{"compound": "As2 Mg4 O9", "space_group": "P-3c1", "system": "P-3c1-ordered, unlike-pair fraction 50%", "method": "PBE", "cell length a [Å]": 5.068, "c lattice constant [Å]": 13.71, "ρ_calc [g/cm^3]": 4.258, "mean nearest-neighbor separation [Å]": 1.902}
{"compound": "Ba1 O6 Pb1 Sn2", "space_group": "P4/mmm", "system": "at p = 15 GPa", "method": "PBEsol", "volume change [%]": -7.625}
{"compound": "Ti4AlSiC2", "space_group": "Pm", "system": "at 5 GPa", "method": "r2SCAN", "mean density of states in a window of roughly ±0.2 eV centred on EF [states/eV per atom]": 0.381}
{"compound": "ordered MoSi0.5Ge1.5", "space_group": "Pm", "system": "at p = 15 GPa", "method": "PBEsol", "mean density of states in a window of roughly ±0.4 eV centred on EF [states/eV per atom]": 0.120}
{"compound": "Hg1 S6 Sn1 Zn4", "space_group": "P-3m1", "method": "PET-OMat-S (machine-learned potential)", "volume per atom [Å3/atom]": 18.9}
{"compound": "C3 Nb1 Si2", "space_group": "I-4m2", "system": "uniaxial [001] strain of -1%", "method": "r2SCAN", "volume per atom [Å3/atom]": 11.6}
{"compound": "Ag1 Br3 Li2", "space_group": "C2/m", "method": "BLYP", "average electron effective mass [m₀]": 0.33}
{"compound": "S8 Sn3 Ti1", "space_group": "R-3m", "method": "HSE06", "computed direct band gap [eV]": 1.337}
{"compound": "MgCd3S2Se2", "space_group": "Amm2", "system": "-1.2% biaxial strain in the (010) plane", "method": "PBEsol", "cell length a [Å]": 4.136, "lattice parameter b [Å]": 8.456, "c lattice constant [Å]": 11.64, "ρ_calc [g/cm^3]": 4.760, "mean nearest-neighbor separation [Å]": 2.513, "minimum first-shell distance around Se [Å]": 2.555}
{"compound": "Cu1 Ga1 N2 Rb1", "space_group": "P-4m2", "method": "PBEsol", "mean density of states in a window of roughly ±0.2 eV centred on EF [states/eV per atom]": 0.760}
{"compound": "ordered NiGe0.5Si0.5", "space_group": "P21/m", "system": "at p = 8 GPa", "method": "PBE", "cell length a [Å]": 5.221, "lattice parameter b [Å]": 3.357, "c lattice constant [Å]": 5.646, "ρ_calc [g/cm^3]": 7.319, "mean nearest-neighbor separation [Å]": 2.290, "minimum first-shell distance around Ni [Å]": 2.264}
{"compound": "BaHfSb2S2", "space_group": "P4mm", "method": "r2SCAN", "ρ_calc [g/cm^3]": 6.686, "mean nearest-neighbor separation [Å]": 2.795, "cell length a [Å]": 4.113, "c lattice constant [Å]": 9.152, "⟨dNN⟩ (Ba site, 5-fold coordination) [Å]": 3.086}
{"compound": "O6 Pb1 Sn2 Sr1", "space_group": "Fm-3m", "method": "PW91", "wavenumber of the lowest-lying optical phonon at the Brillouin zone centre (negative if imaginary) [cm^-1]": -184.8}
{"compound": "Al1 Ga2 N3", "space_group": "R3", "observed": "Al1 Ga2 N3 (alloy, P63mc): band gap = 4.09 eV (film, photoluminescence peak)", "method": "HSE06@PBE", "computed direct band gap [eV]": 3.683}
{"compound": "Mn1 Ni1 S1 Se1", "space_group": "Pmc21", "system": "under uniaxial strain of +1% in the [100] direction, other dimensions fixed", "method": "LDA", "net magnetic moment μ [Bohr magnetons per atom]": 0.76}
{"compound": "Co7 Ge3 Si3 Ti4", "space_group": "R3m", "system": "(0001) in-plane biaxial strain of -2%", "method": "PET-OMat-S (machine-learned potential)", "volume per atom [Å3/atom]": 12.4}
{"compound": "Al9 Nb3 Ti4", "space_group": "P4/mmm", "system": "(001) in-plane biaxial strain of -2%", "method": "PBE", "mean density of states in a window of roughly ±0.4 eV centred on EF [states/eV per atom]": 0.624}
{"compound": "wurtzite SiGe", "space_group": "P63mc", "system": "-2.4% uniaxial strain along [0001]", "method": "GW (G₀W₀@PBE)", "computed direct band gap [eV]": 0.541}
{"compound": "Co1 Cu1 Ni1", "space_group": "Cm", "system": "uniaxial [010] strain of -1%", "method": "MACE-MPA-0 (machine-learned potential)", "volume per atom [Å3/atom]": 11.2}
{"compound": "Cu2 O10 Se2 Tl1", "space_group": "C2/m", "system": "(001) in-plane biaxial strain of +1.5%", "method": "LDA", "E_strain [meV atom⁻¹]": 0.891, "mean in-plane normal stress in the tension-positive convention [GPa]": 0.702}
{"compound": "marcasite-type ruthenium diantimonide", "space_group": "Pnnm", "system": "(001) in-plane biaxial strain of -1%", "method": "rev-vdW-DF2", "remark": "without LO-TO splitting", "highest Γ-point phonon frequency [cm^-1]": 243}
{"compound": "ordered PbSe0.2Te0.8", "space_group": "C2/m", "method": "PET-OMat-S (machine-learned potential)", "volume per atom [Å3/atom]": 34.3}
{"compound": "Fe1 Mn1 Ni2 P2", "space_group": "Pmn21", "method": "PBEsol", "net magnetic moment μ [Bohr magnetons per atom]": 0.52}
{"compound": "Co1 S4 Tb2", "space_group": "Fd-3m", "method": "PBE", "cell length a [Å]": 10.96}